Computed values

We ran PBE+D3(BJ) on Sb2S3 (C2/m) (-1.5% uniaxial strain along [100]) and found that its cell parameter a is 13.80 angstrom, its b lattice parameter is 3.805 angstrom, its unit-cell parameter c is 9.082 angstrom, its ρ_calc is 4.757 g/cm3, its average nearest-neighbor distance is 2.513 angstrom and its min. S–1NN distance is 2.487 angstrom. In experiments on unstrained Sb2S3 (stibnite, Pnma), the density is 4.63 g/cm³ (calculated from X-ray cell).

When Si3Ge5 (P-43m) is calculated with PBE0@PBE, the theoretical direct gap E_g,dir is 1.659 eV.

When Zn₂SeTe (P3m1, no. 156) is calculated with r²SCAN+rVV10, the Debye characteristic temperature from elastic data is 247.2 K.

When cubic perovskite ZrSrO₃ (at 3 GPa) is calculated with PBEsol, the atomic volume is 14.1 Å³/atom. In the lab, ZrSrO3 (Pnma) at ambient pressure shows a volume of 13.79 Å³/atom (diffraction).

When NiPtSi₂ (Pmc2₁, no. 26) (+1.2% uniaxial strain along [010]) is calculated with SCAN, the average DOS within approximately ±0.2 eV of the Fermi level is 0.254 states/eV per atom.

When ZnMgO₂ (P-4m2, no. 115) (+1.2% biaxial strain in the (001) plane) is calculated with PBEsol, the directional harmonic mean hole mass ⟨1/m_h*⟩⁻¹ is 0.824 m_e, the ΔE vs. the undeformed cell is 0.929 meV per atom and the average in-plane stress (tensile positive) is 1.053 GPa.

We ran PBE on NbNaSe₂ (P6₃/mmc, no. 194) and found that its atomic volume is 20.8 Å³/atom. In experiments on NbNaSe2 (P63/mmc), the volume is 20.10 Å³/atom (diffraction).

When fluorite CdF2 (Fm-3m) is calculated with PBE, the theoretical bandgap energy is 2.87 eV. In experiments on it, the band gap is 8.0 eV (cubic fluorite).

We ran PBEsol on GeSiCSn (R3m) (remark: doubtful: it includes the strain energy of another functional's geometry) and found that its enthalpy of formation is 0.22 eV per atom.

When Pb₄GeSeTe₄ (R3m, no. 160) (+1.6% biaxial strain in the (0001) plane) is calculated with PBEsol, the directional harmonic mean hole mass ⟨1/m_h*⟩⁻¹ is 0.105 m_e, the ΔE vs. the undeformed cell is 3.111 meV per atom and the average in-plane stress (tensile positive) is 1.031 GPa.

When AlScN₂ (P-3m1, no. 164) is calculated with PET-OMAD-S (machine-learned potential), the enthalpy of formation is -1.67 eV per atom.

When AgCo (Pm-3m, no. 221) is calculated with r²SCAN (remark: doubtful: it includes the strain energy of another functional's geometry), the enthalpy of formation is 0.59 eV per atom.

When TiHf₂N₃ (P-3m1, no. 164) (+4.5% biaxial strain in the (0001) plane) is calculated with PBE, the average DOS within approximately ±0.2 eV of the Fermi level is 0.374 states/eV per atom, the ΔE vs. the undeformed cell is 61.48 meV per atom and the average in-plane stress (tensile positive) is 19.08 GPa.

We ran LDA on Zn₂CdMgTe₄ (Cm, no. 8) (+2.25% biaxial strain in the (001) plane) and found that its electron effective mass m* is 0.07 m_e.

We ran PET-OMAD-S+D3(BJ) (machine-learned potential) on Hg₃CdBr₈ (P-42m, no. 111) (-2% biaxial strain in the (001) plane) and found that its ΔE vs. the undeformed cell is 1.029 meV per atom and its average in-plane stress (tensile positive) is -0.304 GPa.

When GaInZn₃O₆ (R3m, no. 160) is calculated with PBEsol (remark: doubtful: the differences between the cells may be largely numerical noise or rounding), the electron effective mass m* is 0.18 m_e. When GaInZn3O6 (R-3m) is measured, the electron mass is 0.2 m_e (Seebeck coefficient against carrier density).